Q: What does GFN1-xTB (tight binding) give for W (tungsten) (Fd-3m) (+1.5% (001) biaxial strain)?
A: The volume is 18.6 Å³/atom.
When unstrained W (Im-3m) is measured, the volume is 15.85 Å³/atom (diffraction).

Q: What does r2SCAN give for Pt3Se (Cmcm)?
A: The volume is 17.1 Å³/atom.

Q: What does PET-OMAD-S (machine-learned potential) give for CdGeO3 (R-3c)?
A: The volume is 10.4 Å³/atom.
When CdGeO3 (C2/c) is measured, the volume is 13.41 Å³/atom (diffraction).

Q: What does r2SCAN give for Ba2TlPCl2 (P-6m2) (-0.75% strain applied along the [1-100] axis)?
A: The volume is 34.8 Å³/atom.

Task: estimate the HISS+SOC result for Zr3Ti3Sn2Pb (P-62m).
Answer: volume 20.7 Å³/atom

Q: What does PBEsol give for ordered In0.25Al0.75N (Pm)?
A: The volume is 11.6 Å³/atom.

Task: estimate the PBEsol result for LaCdPTe (R-3m).
Answer: volume 29.1 Å³/atom

Q: What does PBEsol give for Hf2Mo3Fe (R-3m)?
A: The volume is 16.5 Å³/atom.

Task: estimate the PBEsol result for AuCu (Pm-3m) (+1.2% (001) biaxial strain).
Answer: volume 14.2 Å³/atom
Experimentally, unstrained AuCu (P4/mmm) has a volume of 14.39 Å³/atom (diffraction).

Q: What does PBEsol give for MgSc2Ir (P4/mmm)?
A: The volume is 19.9 Å³/atom.

Task: estimate the PBEsol result for ordered Hf0.2Zr0.8N (I4/mmm) (-1.2% (001) biaxial strain).
Answer: volume 11.5 Å³/atom

Q: What does optB86b-vdW give for CrW3C2N2 (P-6m2)?
A: The volume is 9.8 Å³/atom.

Task: estimate the HSE06 result for Cs2Sr2PAs (P4mm) (-0.75% (001) biaxial strain).
Answer: volume 40.0 Å³/atom

Task: estimate the MACE-MPA-0 (machine-learned potential) result for Ga2AlB2As5 (Cm).
Answer: volume 19.4 Å³/atom

Q: What does TM give for TaAu3 (P-6m2)?
A: The volume is 17.2 Å³/atom.

Task: estimate the MS-PBEl result for Ba2IrC6 (Fm-3m).
Answer: volume 13.7 Å³/atom

Q: What does PET-OMAD-S (machine-learned potential) give for Ti2Ir (I4/mcm)?
A: The volume is 16.4 Å³/atom.

Q: What does MACE-MPA-0 (machine-learned potential) give for Rb2CsNbO4 (I-4)?
A: The volume is 26.0 Å³/atom.

Q: What does r2SCAN give for Ba3P2O2Se6 (P-3m1)?
A: The volume is 28.1 Å³/atom.

Q: What does PBEsol give for TiIrCoPt (F-43m)?
A: The volume is 13.9 Å³/atom.

Q: What does r2SCAN give for AgCu4In3 (P3m1)?
A: The volume is 17.2 Å³/atom.

Q: What does r2SCAN give for WMn2 (Fd-3m)?
A: The volume is 12.2 Å³/atom.

Task: estimate the PBEsol result for Hf4TaC5 (I4/m).
Answer: volume 11.9 Å³/atom

Q: What does PET-OMat-S (machine-learned potential) give for Mn2Al3Ga3 (C222)?
A: The volume is 14.3 Å³/atom.

Q: What does r2SCAN+D3(BJ) give for SeS2 (selenium disulfide) (P63/mmc)?
A: The volume is 21.0 Å³/atom.

Q: What does r2SCAN-L give for MgLa3Fe (Pm-3m)?
A: The volume is 30.7 Å³/atom.

Q: What does EAM (force field) give for TiMo3 (Immm)?
A: The volume is 16.0 Å³/atom.

Task: estimate the PBEsol result for ordered Y2Si2.5Ge0.5 (C2/m).
Answer: volume 19.6 Å³/atom

Q: What does r2SCAN give for Ga2Al4P3Sb3 (P-4m2) (-1.2% (001) biaxial strain)?
A: The volume is 24.2 Å³/atom.

Task: estimate the PBEsol result for V2Sn (I4/mmm).
Answer: volume 15.4 Å³/atom

Q: What does r2SCAN give for Ag4Y3SbO4S4 (I4mm)?
A: The volume is 17.0 Å³/atom.

Q: What does optPBE-vdW give for Hf3B2N (P-3m1)?
A: The volume is 13.3 Å³/atom.